{"formula": "B8 AlAs", "lab value": "AlAs (zincblende, F-43m): density = 3.76 g/cm³", "xc": "r2SCAN meta-GGA", "lattice constant a [Å]": 3.761, "lattice constant c [Å]": 5.901, "density [g/cm³]": 4.681, "mean distance to the nearest neighbour [Å]": 2.625, "shortest distance from As to its first shell of neighbours [Å]": 2.625, "longest distance from As to its first shell of neighbours [Å]": 2.625}
{"formula": "Sr3BiO6", "sg": "R-3", "case": "+1% uniaxial strain along [0001]", "xc": "r2SCAN meta-GGA", "lattice constant a [Å]": 6.209, "lattice constant c [Å]": 14.95, "density [g/cm³]": 5.666, "mean distance to the nearest neighbour [Å]": 2.217, "shortest distance from Bi to its first shell of neighbours [Å]": 2.104, "longest distance from Bi to its first shell of neighbours [Å]": 2.104}
{"formula": "FeZn13", "sg": "C2/m", "case": "+2.4% biaxial strain in the (001) plane", "lab value": "FeZn13 (C2/m): a = 13.424, b = 7.608, c = 5.061 Å (on the paper's own axes); unstrained FeZn13 (monoclinic, C2/m): density = 7.18 g/cm³", "xc": "r2SCAN meta-GGA", "lattice constant a [Å]": 10.86, "lattice constant b [Å]": 7.664, "lattice constant c [Å]": 4.910, "density [g/cm³]": 7.504, "mean distance to the nearest neighbour [Å]": 2.532, "shortest distance from Zn to its first shell of neighbours [Å]": 2.455}
{"formula": "Ba2SrTi3O9", "sg": "Cm", "xc": "GGA-PBEsol", "lattice constant a [Å]": 16.80, "lattice constant b [Å]": 5.597, "lattice constant c [Å]": 3.953, "density [g/cm³]": 5.806, "mean distance to the nearest neighbour [Å]": 2.063, "β of the conventional cell [°]": 90.11}
{"formula": "Ruddlesden-Popper Sr2TiO4", "sg": "I4/mmm", "case": "+1.5% biaxial strain in the (001) plane", "lab value": "unstrained Sr2TiO4 (I4/mmm): a = 3.884, c = 12.589 Å (295 K, powder XRD), density = 4.7 g/cm³", "xc": "GGA-PBEsol", "lattice constant a [Å]": 3.934, "lattice constant c [Å]": 12.40, "density [g/cm³]": 4.968, "mean distance to the nearest neighbour [Å]": 2.104, "shortest distance from Ti to its first shell of neighbours [Å]": 1.966, "longest distance from Ti to its first shell of neighbours [Å]": 1.967}
{"formula": "ZrTiN2H2", "sg": "P4mm", "xc": "r2SCAN meta-GGA", "lattice constant a [Å]": 3.614, "lattice constant c [Å]": 4.875, "density [g/cm³]": 4.410, "mean distance to the nearest neighbour [Å]": 2.124}
{"formula": "Co2Pt2Ni3Al7", "sg": "P4/mmm", "case": "-1% biaxial strain in the (001) plane", "xc": "GGA-PBEsol", "lattice constant a [Å]": 2.823, "lattice constant c [Å]": 21.57, "density [g/cm³]": 8.435, "mean distance to the nearest neighbour [Å]": 2.493, "shortest distance from Co to its first shell of neighbours [Å]": 2.449, "longest distance from Co to its first shell of neighbours [Å]": 2.468}
{"formula": "IrCo2Cu2Al", "sg": "Imm2", "case": "at 6 GPa", "xc": "GGA-PBEsol", "lattice constant a [Å]": 4.096, "lattice constant b [Å]": 4.878, "lattice constant c [Å]": 7.097, "density [g/cm³]": 10.87, "mean distance to the nearest neighbour [Å]": 2.381, "shortest distance from Al to its first shell of neighbours [Å]": 2.379}
{"formula": "C10H10Cl2HgN6O2", "sg": "P-1", "case": "at 0.5 GPa", "lab value": "C10H10Cl2HgN6O2 (P-1): a = 3.845, b = 6.417, c = 14.854 Å (single crystal, 298 K, single-crystal X-ray diffraction, on the paper's own axes)", "xc": "HSE06+D3", "lattice constant a [Å]": 3.814, "lattice constant b [Å]": 6.218, "lattice constant c [Å]": 14.68, "density [g/cm³]": 2.545, "mean distance to the nearest neighbour [Å]": 1.267, "shortest distance from N to its first shell of neighbours [Å]": 1.008}
{"formula": "CdSnS", "sg": "Cmcm", "case": "at 1 GPa", "xc": "r2SCAN+rVV10", "lattice constant a [Å]": 3.998, "lattice constant b [Å]": 12.50, "lattice constant c [Å]": 5.677, "density [g/cm³]": 6.160, "mean distance to the nearest neighbour [Å]": 2.753, "mean distance from the Cd site to its 2 nearest neighbours [Å]": 2.839}
{"formula": "FeCo2PtN", "sg": "P4/mmm", "xc": "GGA-PBEsol", "lattice constant a [Å]": 3.739, "lattice constant c [Å]": 3.819, "density [g/cm³]": 11.91, "mean distance to the nearest neighbour [Å]": 2.032, "shortest distance from Fe to its first shell of neighbours [Å]": 1.910, "longest distance from Fe to its first shell of neighbours [Å]": 1.910}
{"formula": "V6Ni3Pt", "sg": "Amm2", "case": "at 8 GPa", "xc": "r2SCAN meta-GGA", "lattice constant a [Å]": 3.583, "lattice constant b [Å]": 3.524, "lattice constant c [Å]": 19.15, "density [g/cm³]": 9.297, "mean distance to the nearest neighbour [Å]": 2.512, "shortest distance from Pt to its first shell of neighbours [Å]": 2.513}
{"formula": "RbLiH2Br2Cl2", "sg": "C2", "case": "-1.2% uniaxial strain along [010]", "xc": "HSE06 hybrid DFT", "lattice constant a [Å]": 10.58, "lattice constant b [Å]": 8.192, "lattice constant c [Å]": 5.939, "density [g/cm³]": 2.514, "mean distance to the nearest neighbour [Å]": 1.936, "shortest distance from Li to its first shell of neighbours [Å]": 2.481}
{"formula": "NbMoSe4", "sg": "R3m", "case": "at 8 GPa", "xc": "r2SCAN+D3(BJ)", "lattice constant a [Å]": 3.305, "lattice constant c [Å]": 71.33, "density [g/cm³]": 7.453, "mean distance to the nearest neighbour [Å]": 2.527, "shortest distance from Se to its first shell of neighbours [Å]": 2.506, "longest distance from Se to its first shell of neighbours [Å]": 2.550}
{"formula": "triclinic CuWO4", "case": "+2% uniaxial strain along [001]", "lab value": "CuWO4 (triclinic cuproscheelite, P-1): a = 4.709, b = 5.845, c = 4.884 Å (powder x-ray diffraction, on the paper's own axes); unstrained CuWO4 (distorted wolframite, P-1): density = 7.79 g/cm³ (single crystal, X-ray density, X-ray diffraction)", "xc": "r2SCAN meta-GGA", "lattice constant a [Å]": 4.684, "lattice constant b [Å]": 4.877, "lattice constant c [Å]": 5.994, "density [g/cm³]": 7.650, "mean distance to the nearest neighbour [Å]": 1.852, "shortest distance from Cu to its first shell of neighbours [Å]": 1.908}
{"formula": "La2Ir3CuAl4", "sg": "P-4m2", "xc": "r2SCAN meta-GGA", "lattice constant a [Å]": 4.233, "lattice constant c [Å]": 10.52, "density [g/cm³]": 9.042, "mean distance to the nearest neighbour [Å]": 2.654}
{"formula": "Ba2CuAg3O4", "sg": "C2/m", "case": "+1.2% biaxial strain in the (001) plane", "xc": "r2SCAN meta-GGA", "lattice constant a [Å]": 12.05, "lattice constant b [Å]": 5.999, "lattice constant c [Å]": 5.718, "density [g/cm³]": 6.608, "mean distance to the nearest neighbour [Å]": 2.104, "shortest distance from Ba to its first shell of neighbours [Å]": 2.569}
{"formula": "HgGeSe", "sg": "Pmn21", "xc": "GGA-PBEsol", "lattice constant a [Å]": 3.800, "lattice constant b [Å]": 7.078, "lattice constant c [Å]": 5.553, "density [g/cm³]": 7.830, "mean distance to the nearest neighbour [Å]": 2.723}
{"formula": "Ba6MoWO12", "sg": "R-3", "xc": "HSE06 hybrid DFT", "lattice constant a [Å]": 10.27, "lattice constant c [Å]": 12.04, "density [g/cm³]": 5.877, "mean distance to the nearest neighbour [Å]": 2.143, "shortest distance from Ba to its first shell of neighbours [Å]": 2.632, "longest distance from Ba to its first shell of neighbours [Å]": 2.747}
{"formula": "PtAuAg2", "sg": "R-3m", "xc": "r2SCAN meta-GGA", "lattice constant a [Å]": 2.841, "lattice constant c [Å]": 28.64, "density [g/cm³]": 15.12, "mean distance to the nearest neighbour [Å]": 2.841, "shortest distance from Ag to its first shell of neighbours [Å]": 2.841, "longest distance from Ag to its first shell of neighbours [Å]": 2.936}
{"formula": "Ag2HgGeTe2S2", "sg": "C2", "xc": "GGA-PBEsol", "lattice constant a [Å]": 8.423, "lattice constant b [Å]": 11.71, "lattice constant c [Å]": 5.922, "density [g/cm³]": 6.300, "mean distance to the nearest neighbour [Å]": 2.463, "β of the conventional cell [°]": 133.2}
{"formula": "Ag3In2Sn2", "sg": "I4mm", "case": "+2% biaxial strain in the (001) plane", "xc": "GGA-PBEsol", "lattice constant a [Å]": 3.429, "lattice constant c [Å]": 25.71, "density [g/cm³]": 8.687, "mean distance to the nearest neighbour [Å]": 2.972, "shortest distance from Ag to its first shell of neighbours [Å]": 2.822, "longest distance from Ag to its first shell of neighbours [Å]": 3.511}
{"formula": "TiCoNi2", "sg": "P4/mmm", "case": "+1% biaxial strain in the (001) plane", "xc": "GGA-PBEsol", "lattice constant a [Å]": 3.537, "lattice constant c [Å]": 3.599, "density [g/cm³]": 8.265, "mean distance to the nearest neighbour [Å]": 2.501, "shortest distance from Ti to its first shell of neighbours [Å]": 2.501, "longest distance from Ti to its first shell of neighbours [Å]": 2.523}
{"formula": "Pd3Si4", "sg": "C2/m", "case": "+3% biaxial strain in the (100) plane", "xc": "r2SCAN meta-GGA", "lattice constant a [Å]": 11.59, "lattice constant b [Å]": 3.781, "lattice constant c [Å]": 5.205, "density [g/cm³]": 6.320, "mean distance to the nearest neighbour [Å]": 2.445, "shortest distance from Pd to its first shell of neighbours [Å]": 2.443}
{"formula": "Ni8Zn", "sg": "I4/mmm", "case": "+1% uniaxial strain along [110]", "xc": "GGA-PBEsol", "lattice constant a [Å]": 7.419, "lattice constant c [Å]": 3.474, "density [g/cm³]": 9.293, "mean distance to the nearest neighbour [Å]": 2.439, "shortest distance from Ni to its first shell of neighbours [Å]": 2.422, "longest distance from Ni to its first shell of neighbours [Å]": 2.509}
{"formula": "HfSc5Ru8In2", "sg": "P2/m", "xc": "r2SCAN meta-GGA", "lattice constant a [Å]": 7.816, "lattice constant b [Å]": 4.530, "lattice constant c [Å]": 7.851, "density [g/cm³]": 9.141, "mean distance to the nearest neighbour [Å]": 2.741, "β of the conventional cell [°]": 109.6}
{"formula": "Cs2KGaF6", "sg": "Fm-3m", "xc": "r2SCAN meta-GGA", "remark": "doubtful", "lattice constant a [Å]": 8.979}
{"formula": "LaHfNO2", "sg": "Pmma", "case": "at 5 GPa", "xc": "r2SCAN meta-GGA", "lattice constant a [Å]": 5.873, "lattice constant b [Å]": 3.941, "lattice constant c [Å]": 5.897, "density [g/cm³]": 8.843, "mean distance to the nearest neighbour [Å]": 2.134, "shortest distance from N to its first shell of neighbours [Å]": 2.037}
{"formula": "Sc2Te3", "sg": "Fddd", "case": "+1% biaxial strain in the (100) plane", "lab value": "Sc2Te3 (Fddd): a = 8.222, b = 11.629, c = 24.608 Å (298 K, diffraction, on the paper's own axes); unstrained Sc2Te3 (phase not stated): density = 5.29 g/cm³", "xc": "HSE06 hybrid DFT", "lattice constant a [Å]": 8.250, "lattice constant b [Å]": 11.83, "lattice constant c [Å]": 25.03, "density [g/cm³]": 5.141, "mean distance to the nearest neighbour [Å]": 2.905, "shortest distance from Te to its first shell of neighbours [Å]": 2.901}
{"formula": "C6H9FO4", "sg": "P212121", "case": "at 6 GPa", "lab value": "C6H9FO4 (P212121): a = 7.357, b = 8.286, c = 11.789 Å (150 K, diffraction, on the paper's own axes)", "xc": "r2SCAN+D3(BJ)", "lattice constant a [Å]": 6.956, "lattice constant b [Å]": 7.655, "lattice constant c [Å]": 10.49, "density [g/cm³]": 1.952, "mean distance to the nearest neighbour [Å]": 1.124, "shortest distance from H to its first shell of neighbours [Å]": 0.985}
{"formula": "CO2", "sg": "P42/mnm", "case": "at 1.5 GPa", "lab value": "CO2 (dry ice, Pa-3) at ambient pressure: density = 1560 kg/m³", "xc": "HSE06+D3", "lattice constant a [Å]": 4.133, "lattice constant c [Å]": 4.648, "density [g/cm³]": 1.841, "mean distance to the nearest neighbour [Å]": 1.161, "shortest distance from C to its first shell of neighbours [Å]": 1.161, "longest distance from C to its first shell of neighbours [Å]": 1.161}
{"formula": "SiGe7N16", "sg": "R-3", "xc": "r2SCAN meta-GGA", "lattice constant a [Å]": 6.578, "lattice constant c [Å]": 16.12, "density [g/cm³]": 6.274, "mean distance to the nearest neighbour [Å]": 1.635}